an independent-particle absorption spectrum (r²SCAN, shifted to HSE06's gap) run on AgCuGa2O4 (R-3m) finished: ion-clamped dielectric constant within the independent-particle approximation (IPA) = 4.68, Δn(ω→0) in the IPA = 0.142, n(0) (IPA) = 2.16, spread of the absorption onset energy E_onset between polarisations = 0.20 eV, computed absorption onset offset E_onset − Eg = 2.30 eV
a fit to the RPA's screening (on r²SCAN's bands) run on Rb2TlI3 (P-3m1) finished: inverse screening length = 1.09 Å⁻¹
r2SCAN meta-GGA run on Mg2AuAl3 (Cmcm), ISPIN = 1 finished: volume = 19 Å³/atom
PET-OMat run on YbCuAs (P63/mmc) finished: isochoric thermal pressure coefficient γV (ML potential, 300 K) = 0.99 MPa/K
Boltzmann equation in PET-OMat, on a structure that the potential relaxed and DFT didn't run on YbB2S4 (I422), temperature: 300 finished: average κL at 300 K (MLIP, BTE) = 6.18 W m⁻¹ K⁻¹, highest principal lattice thermal conductivity at 300 K from the Peierls–Boltzmann equation with a machine-learned force field = 11.61 W m⁻¹ K⁻¹, lattice contribution to the thermal conductivity at 300 K, minimized over direction (Boltzmann equation, ML interatomic potential) = 3.47 W m⁻¹ K⁻¹, max-to-min anisotropy ratio of the phonon thermal conductivity at 300 K from BTE calculations with a machine-learned force field = 3.35, mean lattice contribution to the thermal conductivity at 300 K with all elements monoisotopic (Boltzmann equation, machine-learnt potential) = 6.33 W m⁻¹ K⁻¹, mean ratio of phonon linewidth to phonon frequency at 300 K from the Boltzmann equation with MLIP force constants = 1.9 %
HSE06 hybrid DFT run on OsSbP (Pmn21) finished: computed bandgap = 0.9 eV
r2SCAN meta-GGA run on LiLuPd2 (P4/mmm) finished: smallest principal value of the plasma frequency tensor = 4.12 eV, maximum plasma frequency over all directions = 4.39 eV, rms electron velocity at the Fermi level = 7.04 10⁵ m/s, ρ0λ = 22.4 10⁻¹⁶ Ω m², ρ × λ (best axis) = 19.3 10⁻¹⁶ Ω m², ρλ along the worst axis = 24.3 10⁻¹⁶ Ω m²
r²SCAN with independent particles and G0W0's gap, where absorption reaches 1 per μm run on Ba3LuSb2O9 (Immm), gap: G0W0, wavelength: 285, thickness: 500 (remark: by direct transitions alone, 0.14 eV above the indirect gap) finished: photon energy at which the absorption coefficient reaches 1 μm⁻¹ = 3.50 eV
r2SCAN meta-GGA run on YTiSi (P4/nmm) finished: formation energy from the elements = -0.7 eV atom⁻¹
r2SCAN meta-GGA run on Ba4SnS4F4 (I-42m) finished: formation energy from the elements = -2.8 eV atom⁻¹
r²SCAN+rVV10 run on Rb2Hg3Sn2F12 (C2/m) finished: mass per unit volume = 6.34 g/cm3, cohesive energy (E_coh) = 3.59 eV atom⁻¹
r²SCAN+D4 run on 2H-WS2 (P63/mmc) finished: smallest separation ΔE_min to the next band for near-edge hole states = 0.62 eV, lowest hole effective mass in any crystal direction = 0.65 m₀, hole effective mass in the heaviest direction = 0.75 m₀, VB1–VB2 splitting at the VBM = 1.12 eV, avg. intralayer electron eff. mass = 0.59 m₀ [experiment: WS2 (single layer, P63/mmc): hole mass 0.39 m_e (monolayer, film, 300 K, parabolic fit of ARPES bands)]
G0W0 from r²SCAN (with r²SCAN's spin-orbit coupling added) run on RbBr2F (Cmcm) finished: computed smallest direct gap from G0W0 with spin-orbit coupling = 4.58 eV, lowest direct bandgap relative to the fundamental bandgap (one-shot GW with spin-orbit interaction) = 0.00 eV
r²SCAN+rVV10 run on Rb2SnS2 (Pm) finished: net spin moment = 0.0 Bohr magnetons per atom
DFT (PBEsol) run on cubic Laves phase LuAl2 (Fd-3m) finished: resistivity of a square wire of width 8 nm at 300 K = 40.7 μΩ-cm
DFT (PBEsol) run on YIn2 (Cmmm) finished: bulk resistivity at room temperature = 24 μΩ-cm